{"compound": "Hg₃Zn₃SSe₅", "space_group": "P3m1", "system": "(0001) biaxial strain, ε∥ = +3.6%, ε⊥ = 0", "method": "HSE12s", "calculated bandgap energy [eV]": 0.64}
{"compound": "NbW", "space_group": "Cmmm", "method": "vdW-DF-cx", "calculated bandgap energy [eV]": 0.00}
{"compound": "InAl₃BP₅", "space_group": "Cm", "method": "r²SCANh", "calculated bandgap energy [eV]": 1.74}
{"compound": "Lu₂Mo₂C₃", "space_group": "C2/m", "system": "+0.75% biaxial strain parallel to (001)", "method": "WC", "calculated bandgap energy [eV]": 0.00}
{"compound": "WMo₂Pt", "space_group": "Amm2", "method": "TPSS", "calculated bandgap energy [eV]": 0.00}
{"compound": "Ir4Rh4Zn4MgAl3", "space_group": "P-42m", "method": "HSE", "calculated bandgap energy [eV]": 0.00}
{"compound": "Fe₄Ga₃Ge", "space_group": "P4/mmm", "method": "DFT-LDA", "calculated bandgap energy [eV]": 0.00}
{"compound": "SmCoGe", "space_group": "P4/nmm", "method": "HSE", "calculated bandgap energy [eV]": 0.00}
{"compound": "Pb₂Cr₃As₂O₂", "space_group": "I-4m2", "system": "-3% biaxial strain parallel to (001)", "method": "HSE", "remark": "doubtful: it relaxed to a cell whose proportions differ from the given one's by over 8%", "calculated bandgap energy [eV]": 0.00}
{"compound": "Pb₄Mg₂Se₅Te", "space_group": "P-3m1", "system": "-1.2% biaxial strain parallel to (11-20)", "method": "AK13", "calculated bandgap energy [eV]": 1.37}
{"compound": "La₄ZnAg₂In", "space_group": "R-3m", "method": "HSE", "calculated bandgap energy [eV]": 0.00}
{"compound": "CaIrO3", "space_group": "P6322", "system": "+1.5% biaxial strain in the (0001) plane, other dimensions held", "method": "HSE", "calculated bandgap energy [eV]": 0.00, "measured": "unstrained CaIrO3 (post-perovskite, Cmcm): band gap 0.34 eV (resistivity)"}
{"compound": "BaSrZr₂O₆", "space_group": "Imm2", "system": "uniaxial [100] strain of +1%", "method": "PBE0@PBE", "calculated bandgap energy [eV]": 6.04}
{"compound": "OsO₄", "space_group": "C2/c", "system": "at a pressure of 1.5 GPa", "method": "r²SCAN+D3(BJ)", "remark": "doubtful: two programs disagree under rev-vdW-DF2", "calculated bandgap energy [eV]": 3.35}
{"compound": "A15 Nb₃Sn", "space_group": "Pm-3n", "system": "(110) biaxial strain, ε∥ = -3%, ε⊥ = 0", "method": "optB86b-vdW", "calculated bandgap energy [eV]": 0.00, "measured": "unstrained Nb3Sn (A15, Pm-3n): band gap 0 eV (a metal, no gap)"}
{"compound": "Fe₄AlSi₃", "space_group": "P4/mmm", "method": "HSE", "calculated bandgap energy [eV]": 0.00}
{"compound": "Ba₂ZnSeO₆", "space_group": "Fm-3m", "system": "uniaxially strained by +2.4% along [001], zero transverse strain", "method": "HSE", "calculated bandgap energy [eV]": 1.23}
{"compound": "In₃AlP₂Sb₂", "space_group": "Pm", "method": "r²SCAN", "calculated bandgap energy [eV]": 0.00}
{"compound": "cuprite Cu₂O", "system": "applied [110]–[001] shear of +4.5%", "method": "DD-r²SCANH", "calculated bandgap energy [eV]": 1.75, "measured": "unstrained Cu2O (Pn-3m): band gap 2.17 eV"}
{"compound": "beta-Li₃PO₄", "system": "uniaxial [100] strain of -2%", "method": "evGW@r²SCAN", "calculated bandgap energy [eV]": 10.24, "measured": "unstrained Li3PO4 (Pnma): optical gap 8.37 eV (single crystal, 78 K, optical absorption edge at K = 100 cm-1)"}
{"compound": "Ga₃B₃As₄Sb₂", "space_group": "P3m1", "method": "HSEsol", "calculated bandgap energy [eV]": 0.56}
{"compound": "Hg7Al", "space_group": "Fm-3m", "method": "mBEEF", "calculated bandgap energy [eV]": 0.00}
{"compound": "N", "space_group": "Cmcm", "method": "rev-vdW-DF2", "calculated bandgap energy [eV]": 6.85, "measured": "N2 (Pa-3): optical gap 8.5 eV (film, 6 K, VUV absorption)"}
{"compound": "Zr₄FeCu₃", "space_group": "P4/mmm", "method": "optB88-vdW", "calculated bandgap energy [eV]": 0.00}